Experimentally, Au (Fm-3m) has a C44 of 42 GPa (cubic, single crystal, 296.5 K), a Poisson's ratio of 0.44 (polycrystal, 295 K), a longitudinal speed of sound of 3240 m/s, or 3.24 km/s (293 K, hard drawn), a transverse speed of sound of 1200 m/s (293 K, hard drawn) and a Debye temperature of 165 K (fcc, 0 K, calorimetric).
Task: estimate the revTPSS result for Au (Fm-3m).
Answer: c44 45.96 GPa, Hill-averaged Poisson ratio 0.419, longitudinal wave speed c_L in a polycrystal 3.372 km/s, polycrystalline transverse sound velocity 1.258 km/s and θ_D^el 165.2 K

As measured, ZrO2 (P42/nmc) has a Poisson's ratio of 0.31 (tetragonal, TZP ceramic). As measured, ZrO2 (phase not stated) has a longitudinal speed of sound of 7020 m/s, or 7.02 km/s (ceramic, sample density 5.70 g/cm3) and a transverse speed of sound of 3660 m/s (ceramic, sample density 5.70 g/cm3).
Task: estimate the MACE-MPA-0+D3(BJ) (machine-learned potential) result for t-ZrO2.
Answer: c44 13.38 GPa, Hill-averaged Poisson ratio 0.374, longitudinal wave speed c_L in a polycrystal 6.628 km/s, polycrystalline transverse sound velocity 2.971 km/s and θ_D^el 441.6 K

Q: What does PET-OMat-S (machine-learned potential) give for NaLaSbI (P4/mmm)?
A: The c44 is 10.50 GPa, the Hill-averaged Poisson ratio is 0.285, the longitudinal wave speed c_L in a polycrystal is 3.482 km/s, the polycrystalline transverse sound velocity is 1.909 km/s and the θ_D^el is 193.3 K.

Q: What does PET-OMat-S (machine-learned potential) give for CoRuAl2 (P4/mmm)?
A: The c44 is 120.9 GPa, the Hill-averaged Poisson ratio is 0.262, the longitudinal wave speed c_L in a polycrystal is 6.715 km/s, the polycrystalline transverse sound velocity is 3.813 km/s and the θ_D^el is 541.6 K.

Task: estimate the PET-OMat-S (machine-learned potential) result for Al4Ta3C6 (R-3m).
Answer: c44 137.8 GPa

Q: What does PET-OMAD-S (machine-learned potential) give for hexagonal BaCl2?
A: The c44 is 16.76 GPa.

Q: What does PET-MAD-S 1.6 (machine-learned potential) give for BaBi2 (P6/mmm)?
A: The c44 is 7.95 GPa, the Hill-averaged Poisson ratio is 0.349, the longitudinal wave speed c_L in a polycrystal is 2.295 km/s, the polycrystalline transverse sound velocity is 1.106 km/s and the θ_D^el is 108.1 K.

Task: estimate the MACE-MPA-0 (machine-learned potential) result for BaSrNb2O6 (P4/mmm).
Answer: c44 54.16 GPa, Hill-averaged Poisson ratio 0.306, longitudinal wave speed c_L in a polycrystal 6.554 km/s, polycrystalline transverse sound velocity 3.465 km/s and θ_D^el 479.3 K